DFT results

Crystal	Space group	Case	Theory	Remark	Result	measured
NiPd<sub>5</sub>(10-10) surface	No. 164	9.6 Å film	DFT-PBE	-	mean distance to the nearest neighbour 2.637 Å; distance between the film's outermost nuclei 8.731 Å; shortest distance between two atoms 2.514 Å	-
Sn<sub>2</sub>Sb<sub>2</sub>SeTe<sub>4</sub>(010) surface	No. 8	9.1 Å film	DFT-PBE	doubtful: it includes the strain energy of another functional's geometry	surface energy 0.17 J/m2	-
HfZrTi2Se8	Pmm2	Nb substituting for Ti (site 1 of 2), 1 in 4	vdW-DF-cx	doubtful	net spin moment of the cell 0.056 μB; largest spin moment on one atom 0.040 μB	-
ordered Sn<sub>0.5</sub>SiGe<sub>1.5</sub>N<sub>4</sub>	No. 6	-	DFT-r2SCAN	-	mean electronic relative permittivity 4.811	-
indium monophosphide (InP)	-	(110) surface plane, 8.4 Å film	HSE06@PBE	-	calculated smallest direct gap 1.935 eV	bulk InP (zincblende, F-43m): band gap = 1.42 eV (direct)
Hf3WAl2C2	P3m1	B substituting for C (next to 3 Hf and 3 W), 1 in 8	DFT-PBE	doubtful: it includes the strain energy of another functional's geometry	substitution energy 0.20 eV	-
SnHgN<sub>2</sub>(11-20) surface	No. 156	7.1 Å film	DFT (LDA)	doubtful: it includes the strain energy of another functional's geometry	surface energy 0.97 J/m2	-
dhcp aluminium(0001) surface	-	4.6 Å film	rSCAN	-	surface energy 0.81 J/m2	Al (Fm-3m): mean surface energy = 0.98 J/m²
MgCdZnO3	Imm2	neutral H interstitial, 30-atom cell, from the pure elements	MACE-MPA-0 (machine-learned potential)	-	defect formation energy 0.22 eV	-
ordered In<sub>0.5</sub>Ga<sub>0.5</sub>S<sub>0.75</sub>Se<sub>0.25</sub>	No. 156	neutral V<sub>In</sub> (next to 1 Ga and 3 Se), 32-atom cell, from the pure elements	PBE+D3(BJ)	-	defect formation energy 2.55 eV	-
SnSi<sub>2</sub>Ge<sub>3</sub>(100) surface	No. 119	8.1 Å film, hydrogen-capped	DFT-r2SCAN	-	ionization energy 4.47 eV	-
TiInF<sub>4</sub>(110) surface	No. 215	7.2 Å film	DFT-PBE	-	largest spin moment on one atom 0.887 μB	-
α-titanous chloride	-	2D form, 1 layer	PBE+D3(BJ)	-	mean distance to the nearest neighbour 2.415 Å; height between the outermost atoms 2.825 Å; lattice constant a 5.957 Å	-
Nb2AsP	Imm2	(010) surface, 6.8 Å film	PET-MAD-S 1.6 (machine-learned potential)	-	surface energy 2.49 J/m2	-
In<sub>3</sub>PAs<sub>2</sub>	No. 156	neutral V<sub>In</sub> (next to 3 As and 1 P), 24-atom cell, from the pure elements	DFT-PBE	doubtful: it includes the strain energy of another functional's geometry	defect formation energy 2.71 eV	-
CuGaO2	Pna21	(100) surface, 5.3 Å film	DFT-r2SCAN	-	electron affinity 4.01 eV	-
nickel (Ni)	-	-	DFT-PBEsol	-	lattice constant a 3.463 Å	a = 3.52 Å
matlockite-type BaFI	P4/nmm	(100) surface, 9.2 Å film	DFT-PBEsol	-	electron affinity 1.48 eV	-
chalcopyrite cadmium silicon diarsenide	-	In<sub>Cd</sub>, 1 in 8	MACE-MPA-0 (machine-learned potential)	-	substitution energy 0.08 eV	-
chalcopyrite CGSe(110) surface	-	8.0 Å film	DFT-HSE06	-	calculated band gap 2.02 eV	bulk CuGaSe2 (chalcopyrite, I-42d): band gap = 1.7 eV (direct)
PdNiCo<sub>6</sub>Si<sub>8</sub>	No. 146	-	DFT-PBEsol	-	energy of formation -0.65 eV/atom	-
LiSi2N3	Cmc21	neutral H interstitial, 36-atom cell	DFT-r2SCAN	-	net spin moment of the cell 1 μB; largest spin moment on one atom 0.058 μB	-
stishovite (SiO2)	P42/mnm	N substituting for O, 6.25% N	PBE0@PBE	-	calculated widest gap near the Fermi level 4.801 eV; calculated gap between filled and empty levels 3.420 eV; net spin moment of the cell 1 μB; largest spin moment on one atom 0.282 μB	undoped SiO2 (P42/mnm): optical gap = 8.75 eV (single crystal, 290 K, optical absorption threshold)
rock-salt NbC	Fm-3m	(001) surface, 11.1 Å film	DFT-PBE	-	work function 3.67 eV	NbC (Fm-3m): work function = 3.8 eV
ordered Ge<sub>0.5</sub>Si<sub>2.5</sub>N<sub>4</sub>	No. 82	O<sub>N</sub> (next to 1 Ge and 2 Si), 1 in 16	DFT-PBE	-	net spin moment of the cell 1 μB; largest spin moment on one atom 0.225 μB	-
CsK3Cl4	Pm-3m	-	DFT-PBE	-	lattice constant a 6.595 Å	-
VScNO(11-20) surface	No. 160	9.0 Å film	DFT-PBEsol	doubtful	density of states within about 0.2 eV of the Fermi level 0.634 states/eV per atom	-
orthorhombic germanium(II) selenide	-	-	GLLB-SC	-	calculated band gap 1.26 eV	band gap = 1.2 eV (optical)
ordered W<sub>0.5</sub>Mo<sub>0.5</sub>S<sub>0.5</sub>Se<sub>1.5</sub>	No. 31	2D form, 3 layers	r2SCAN+D3(BJ)	-	hole mass (harmonic mean over directions) 1.098 m_e	-
aluminium monosulfide (AlS)	No. 186	Sb<sub>S</sub> (site 1 of 4), 1 in 24	r2SCAN+D3(BJ)	-	calculated widest gap near the Fermi level 0.615 eV; calculated gap between filled and empty levels 0.615 eV	-
Ga2AlN3	P3m1	(11-20) surface, 7.9 Å film	DFT (LDA)	-	ionization energy 5.91 eV	-
ordered Mg<sub>0.5</sub>Zn<sub>0.5</sub>GeO<sub>3</sub>	No. 146	-	mBJ	-	calculated widest gap near the Fermi level 4.900 eV; calculated gap between filled and empty levels 4.900 eV	-